| Formula | Space group | Case | Method | Remark | CBM depth below vacuum [eV] | measured |
|---|---|---|---|---|---|---|
| 1T-PtSSe | - | ultrathin sheet, 3-layer-thick film | optB88-vdW | doubtful | 5.73 | - |
| (001)-oriented tetragonal YInN2 surface | #141 | 4.6 Å thick | HSE06 hybrid DFT | doubtful: the step to a band edge, which was taken from another method's bands, may not hold here | 3.71 | - |
| 1T-HfS2 | P-3m1 | sheet, 5 layers | DFT-LDA | - | 5.54 | - |
| (110)-oriented zinc blende ZnS surface | #216 | 9.5 Å thick | DFT (PBEsol) | - | 3.62 | electron affinity = 3.8 eV ((110) face, photoemission ionisation energy minus band gap) |
| Ta2O5 | - | film, in (010) orientation,, thickness: approx. 13 Å | DFT (PBE) | - | 4.80 | - |
| (010)-oriented orthorhombic Cd2ZnSeTe2 surface | #44 | 6.5 Å thick | DFT (PBE) | - | 3.78 | - |
| (111)-oriented cubic Cs2GeCl6 surface | #225 | 11.8 Å thick | PW91 | - | 4.23 | - |
| (111)-oriented cubic C surface | #227 | film thickness: 10.3 Å, termination: H | MS2 | - | 0.59 | - |
| AlN | - | (10-10) film, about 8 Å thick, with Sc for the outermost Al | r2SCAN meta-GGA | - | 1.74 | - |
| (100)-oriented orthorhombic Ga4AlP5 surface | #44 | 3.9 Å thick | DFT (PBE) | - | 3.68 | - |
| monoclinic In4Se3S | #8 | ultrathin sheet, 2-layer-thick film | PBE+D3(BJ) | doubtful | 4.55 | - |
| (100)-oriented orthorhombic SiGe surface | #62 | film thickness: 13.1 Å, termination: H | HSE06 hybrid DFT | - | 3.52 | - |
| (010)-oriented monoclinic MgSnO2 surface | #11 | 5.3 Å thick | DFT (PBEsol) | - | 3.06 | - |
| rhombohedral GeCrTe3 | #148 | ultrathin sheet, 2-layer-thick film | LDA+U | - | 4.86 | - |
| (0001)-oriented alpha-quartz SiO2 surface | - | 7.4 Å thick | r2SCAN meta-GGA | - | 4.82 | SiO2 (amorphous): electron affinity = 0.9 eV (298 K) |
| In2SbI | P63mc | sheet, 1 layer | HSE06@PBE | doubtful | 3.69 | - |
| (100)-oriented tetragonal SnSiO4 surface | #113 | 6.7 Å thick | PBEsol+D3(BJ) | - | 5.78 | - |
| (10-10)-oriented trigonal InGaAl2O6 surface | #164 | 11.0 Å thick | PBE+D3(BJ) | - | 4.35 | - |
| As | - | substitutional tellurium (Te_As) in a sheet, +2% in-plane biaxial strain, 1 in 32 substituted | HSE06+D3(BJ) | - | 3.80 | - |
| Ge3H | - | ultrathin sheet, outermost H replaced by Cl | r2SCAN meta-GGA | - | 5.85 | - |
| (010)-oriented monoclinic TaVO5 surface | #11 | 9.3 Å thick | DFT (PBEsol) | - | 5.30 | - |
| (100)-oriented rutile TiO2 surface | #136 | 11.6 Å thick | optB86b-vdW | - | 5.77 | TiO2 (rutile, P42/mnm): electron affinity = 4 eV (single crystal, derived from Au barrier height, assuming effective mass 9 m0, Au Schottky barrier) |
| (001)-oriented monoclinic ZrO2 surface | #14 | 8.0 Å thick | HSE06@PBE | - | 2.54 | ZrO2 (phase not stated): electron affinity = 2.5 eV |
| hexagonal GaS | - | ultrathin sheet, 2-layer-thick film | PBE+D3(BJ) | - | 3.84 | - |